First-principles data

Cs$_3$RbCu$_4$(SO$_4$)$_8$ (P$\bar{1}$, triclinic) by r2SCAN+U -> total magnetic moment per atom 0.00 μB/atom
Sc$_2$Mg$_4$C (R$\bar{3}$m, rhombohedral) by r²SCAN -> atomic volume 21.0 Å³ per atom
Ag$_4$TeS$_5$ (I4/m, tetragonal) by r²SCAN -> ΔE$_f$ -0.04 eV per atom
YP$_3$O$_9$ (Cc, monoclinic) by an estimate of Ce³⁺'s light (r2SCAN+U ΔSCF and a learned potential's force constants, scaled to measurement) -> est. Ce(III) 5d-to-4f transition energy in emission 4.04 eV
Ca3Pt2Ga2 (Pbcm) by r²SCAN -> bulk elastic modulus 68 GPa
TiNb$_{31}$N$_{32}$ (Pm$\bar{3}$m, cubic) by r²SCAN -> ΔE$_f$ -1.14 eV per atom
SrPt3Zn2 (P6/mmm) by r²SCAN -> D$_{calc}$ 12.27 g/cm³, E$_{compound}$ − E$_{competing}$ phases -45 meV/atom, crystal binding energy relative to isolated atoms 4.46 eV per atom, Fermi-level density of states 0.33 per eV per atom
C15 TaV2 (Fd-3m) by r²SCAN -> atomic volume 14.9 Å³ per atom; vs measured: volume = 15.29 Å³/atom (diffraction)
ZrNbGa$_6$ (P4/mmm, tetragonal) by r²SCAN -> atomic volume 16.4 Å³ per atom
Hg6Tl (R-3) by r2SCAN+rVV10 -> bulk elastic modulus 30 GPa
Cd$_4$Te$_2$SeS (I$\bar{4}$2m, tetragonal), F interstitial defect ($\mathrm{F_{i}}$) by the study of a defect (r2SCAN+rVV10, against HSE06's band edges) -> E$_{form}$ (mid-gap Fermi level, growth conditions favoring the defect) 0.46 eV, interstitial formation energy at mid-gap (elemental reference) -2.82 eV
CsAgZrTe$_3$ (P2$_1$/m, monoclinic) by HSE -> calculated energy band gap 0.70 eV
PtIn (C2/m, monoclinic) by RPBE (remark: +0.29 eV on another face) -> difference in energy of adsorption (H minus S) at the GGA-RPBE level 0.59 eV
Ca$_3$Nb$_2$O$_8$ (R$\bar{3}$m, rhombohedral) by r²SCAN -> bulk elastic modulus 94 GPa
β-Bi$_2$Ti$_4$O$_{11}$ by HSE -> calculated energy band gap 3.53 eV; vs measured: Bi2Ti4O11 (monoclinic, C2/c): optical gap = 3.24 eV (powder, UV-Vis diffuse reflectance)
Zn$_{16}$AuSi$_{15}$O$_{48}$ (P1, triclinic) by r²SCAN (remark: the magnetic order is undecided) -> largest atomic magnetic moment 0.33 Bohr magnetons, volume magnetization μ$_{0M}$ 0.01 T, ferromagnetic stabilization energy relative to the lowest competing magnetic order 0.0 meV per magnetic atom
Lu16TaV15O64 (I-4m2) by r²SCAN -> ΔE$_f$ -3.25 eV per atom
tausonite (SrTiO$_3$) by HSE (remark: without LO-TO splitting) -> maximum zone-center phonon frequency (no LO-TO splitting) 536 cm^-1; vs measured: highest zone-centre phonon = 546 cm⁻¹ (cubic perovskite, earlier experimental reports)
(10$\bar{1}$1)-oriented Pb$_3$CoSn$_{12}$Te$_{16}$ surface (R3m, rhombohedral) by r2SCAN+rVV10 -> specific surface energy 0.45 J m-2
Hf$_2$TcIn (P4/mmm, tetragonal) by r2SCAN+rVV10 -> atomic volume 19.1 Å³ per atom
Ba2Ca2Al15 (R-3m) by GGA-PBEsol -> ΔE$_f$ -0.15 eV per atom
Tb$_5$Pd$_2$Sb (I4/mcm, tetragonal) by r²SCAN -> bulk elastic modulus 70 GPa
Zr$_2$SiAsTe$_2$ (P$\bar{4}$m2, tetragonal) by optB86b-vdW -> crystal elongation from the Wulff construction 1, Wulff shape flatness 4.67, fractional area of the dominant set of symmetry-equivalent faces on the Wulff polyhedron 66 %, area-averaged γ of the equilibrium crystal shape (ECS) 0.51 J m-2, formation energy E$_f$ of 5 nm NPs -0.741 eV per atom, particle sphericity from the Wulff construction 0.65
La$_5$C$_2$Br$_9$ (P$\bar{1}$, triclinic) by r²SCAN -> atomic volume 28.7 Å³ per atom; vs measured: La5C2Br9 (Pnma): volume = 28.99 Å³/atom (293 K, diffraction)